Calculated properties

Ga₃Ta (#139) was studied in SevenNet-l3i5 (machine-learned potential), where its V/N equals 16.1 Å³ per atom. As measured, it has a volume of 16.05 Å³/atom (diffraction). Within GGA-PBEsol, zinc-blende InP (#216) is found to have a V/N of 25.4 Å³ per atom. Experimentally, it has a volume of 25.03 Å³/atom (diffraction). CdI2-type PdTe₂ (at 1 gigapascals) was studied in r2SCAN meta-GGA, where its V/N equals 24.6 Å³ per atom. When PdTe2 (P-3m1) at ambient pressure is measured, the volume is 23.90 Å³/atom (113 K, diffraction). w-BN (at 6 gigapascals) was studied in PW91, where its V/N equals 5.9 Å³ per atom. In experiments on BN (F-43m) at ambient pressure, the volume is 5.91 Å³/atom (diffraction). Within PET-OMAD-S (machine-learned potential), CdHgS2 (P3m1) (at 6 GPa) is found to have a V/N of 23.0 Å³ per atom. rock-salt NaCl (Fm-3m) (at 6 GPa) was studied in GGA-PBEsol, where its V/N equals 18.7 Å³ per atom. Measurements on NaCl (Fm-3m) at ambient pressure find a volume of 22.43 Å³/atom (diffraction). Within SCAN, Cu (Fm-3m) is found to have a V/N of 11.3 Å³ per atom. In the lab, it shows a volume of 11.81 Å³/atom (diffraction). Within GFN1-xTB (tight binding), SiGe (P-6m2) is found to have a V/N of 23.2 Å³ per atom.